Simulation summary

Within r2SCAN, alpha-MoB₂ (P6/mmm, No. 191) (at a pressure of 5 GPa) is found to have a near-Fermi-level density of states (DOS, window half-width ≈ 0.2 eV) of 0.461 states/eV per atom and a mean magnitude of the group velocity on the Fermi surface of 6.885 10⁵ m/s.

Within PET-OMAD-S (machine-learned potential), ordered Sr₀.₂₅Ca₀.₇₅Te (Pm-3m, No. 221) is found to have a bulk modulus B_0 of 33 GPa.

InAlO₃ (R3m, No. 160) was studied in r2SCAN, where its electron band mass equals 0.29 mₑ.

Experiment gives unstrained SiC (zincblende, F-43m) an electron mass of 0.31 m_e. 3C-SiC (F-43m, No. 216) ((110) plane strained biaxially by +3%) was studied in GLLB-SC, where its electron band mass equals 0.31 mₑ.

Experiment gives Si (cubic, Fd-3m) at ambient pressure a thermal conductivity of 149 W/(m K) (single crystal). diamond cubic Si (at a pressure of 1.5 GPa) was studied in PET-MAD-S 1.6 (machine-learned potential), where its average κ_L at 300 K equals 163.7 W/m-K and its Tr(κ_L)/3 at 300 K with zero isotopic mass variance equals 173.8 W/m-K.

Within PBEsol, RhTe (P63/mmc) (remark: doubtful) is found to have a mean magnitude of the group velocity on the Fermi surface of 4.735 10⁵ m/s.

Ta₂MoN₃ (P-6m2, No. 187) was studied in r2SCAN (remark: doubtful: it includes the strain energy of another functional's geometry), where its formation energy equals -1.01 eV/atom.

VPd2 (Immm) was studied in r2SCAN+rVV10, where its calculated electronic band gap equals 0.00 eV.

Within PBE, L12 Pd₃Pt (remark: doubtful: it includes the strain energy of another functional's geometry) is found to have a mixing energy relative to Pd and Pt in the Fm-3m structure of -15.86 meV per atom.

Ti2AlC MAX phase (P63/mmc) was studied in BLYP, where its near-Fermi-level density of states (DOS, window half-width ≈ 0.2 eV) equals 0.367 states/eV per atom.

Within PBEsol, LiBC (P6₃/mmc, No. 194) (ε_[1-100] = +0.5%, uniaxial) is found to have a bulk modulus B_0 of 154 GPa.

O3-NaCoO₂ (R-3m, No. 166) ((0001) plane strained biaxially by +0.5%) was studied in LDA, where its atomic volume equals 8.9 A^3/atom.

As measured, unstrained Li2O (Fm-3m) has a band gap of 8.0 eV. Li2O (Fm-3m) (+2.25% shear strain between [001] and [110]) was studied in r2SCAN, where its calculated electronic band gap equals 5.73 eV.

RhO2 (P42/mnm) (on the lattice of IrO2) was studied in PBE, where its near-Fermi-level density of states (DOS, window half-width ≈ 0.2 eV) equals 0.626 states/eV per atom.

Experimentally, V (Im-3m) at ambient pressure has a volume of 13.86 Å³/atom (diffraction). Within PBEsol, V (Im-3m) (at 12 GPa) is found to have an atomic volume of 12.3 A^3/atom.

PbAg₂S₂ (P-3m1, No. 164) was studied in vdW-DF-C09, where its formation energy equals -0.37 eV/atom.

ordered In₀.₂₅Al₀.₇₅Sb₀.₅As₀.₅ (P-4m2, No. 115) was studied in PBEsol, where its atomic volume equals 27.3 A^3/atom.

When Ta2Co (I4/mcm) is measured, a = 6.116, c = 4.969 Å (diffraction). Ta₂Co (I4/mcm, No. 140) was studied in PBEsol, where its density equals 15.48 g cm⁻³, its mean distance to the closest neighbouring atom equals 2.543 angstrom, its a equals 6.059 angstrom, its unit cell dimension c equals 4.920 angstrom and its ⟨d⟩ from the Co site to its 10 NNs equals 2.560 angstrom.

Within PBEsol, LuAsO4 (I41/amd) is found to have an electron band mass of 0.40 mₑ.

Within PBE, ordered Mg₀.₅Zn₀.₅O (P-4m2, No. 115) is found to have an electron band mass of 0.26 mₑ.

HfTi2N3 (I4/mmm) was studied in PBEsol, where its near-Fermi-level density of states (DOS, window half-width ≈ 0.2 eV) equals 0.353 states/eV per atom, its isotropic shear modulus μ (Hill approximation) equals 181.8 GPa, its Young's modulus E in the Hill approximation equals 449.0 GPa, its second-order elastic constant C11 equals 536.5 GPa, its second-order elastic constant C12 equals 219.5 GPa and its second-order elastic constant C13 equals 114.2 GPa.

When BaF2 (Fm-3m) at ambient pressure is measured, the smallest direct gap is 11.0 eV (far-UV reflectance). Within HSE06@PBE, frankdicksonite (BaF₂) (at a pressure of 6 GPa) is found to have a calculated direct gap E_g,dir of 9.477 eV.

Within AM05, B₃N₂As (I-4m2, No. 119) ((001) plane strained biaxially by +1.6%) is found to have a calculated electronic band gap of 0.88 eV.

Experiment gives CdSnO3 (R-3) a band gap of 3.07 eV (ilmenite). ilmenite-type CdSnO₃ was studied in HSEsol, where its calculated direct gap E_g,dir equals 2.695 eV.

Within LDA, antifluorite Rb₂Te (ε_[001] = -1%, uniaxial) is found to have an atomic volume of 46.7 A^3/atom.

P-Ti₃AlC was studied in r2SCAN, where its formation energy equals -0.70 eV/atom.

Na2HgI4 (P-42m) was studied in r2SCAN, where its m_h* (harmonic average over directions) equals 1.105 mₑ.

Within PBEsol, HfTaN₂ (P-6m2, No. 187) is found to have a ρ(300 K) of 21.5 μΩ cm.

When Cu (Fm-3m) is measured, the plasma energy is 9.04 eV (unscreened Drude value). Cu (Fm-3m, No. 225) was studied in PBEsol, where its near-Fermi-level density of states (DOS, window half-width ≈ 0.2 eV) equals 0.298 states/eV per atom, its mean magnitude of the group velocity on the Fermi surface equals 10.87 10⁵ m/s, its directionally averaged bare plasma frequency equals 9.078 eV and its direction-averaged resistivity scaling figure of merit (ρ_0λ) equals 6.523 10⁻¹⁶ Ω m².

In experiments on GaN (P63mc), the thermal conductivity is 2 W/(cm K) (wurtzite), the thermal conductivity is 2 W/(cm K), or 200 W/(m K) (single crystal, 1e+18 carriers per cm³, in the basal plane, 298 K, n-type, laser flash) and the thermal conductivity is 200 W/(m K) (along c). wurtzite GaN (P6₃mc, No. 186) was studied in PBEsol, where its lowest q = 0 optical phonon frequency ν_opt (minus sign if imaginary) equals 137.9 cm^-1, its average κ_L at 300 K equals 221.8 W/m-K, its κ_L perpendicular to c at 300 K equals 225.0 W/m-K, its κ_L,c(300 K) equals 215.4 W/m-K and its Tr(κ_L)/3 at 300 K with zero isotopic mass variance equals 299.9 W/m-K.

Within PBE+D3(BJ), 1T-SnSSe ((0001) plane strained biaxially by +3%) (remark: without LO-TO splitting) is found to have a top zone-centre optical mode of 285 cm^-1.

AlNbC (R3m, No. 160) was studied in r2SCAN, where its density equals 5.789 g cm⁻³, its mean distance to the closest neighbouring atom equals 2.094 angstrom, its a equals 3.103 angstrom, its unit cell dimension c equals 13.61 angstrom and its ⟨d⟩ from the Al site to its 3 NNs equals 2.014 angstrom.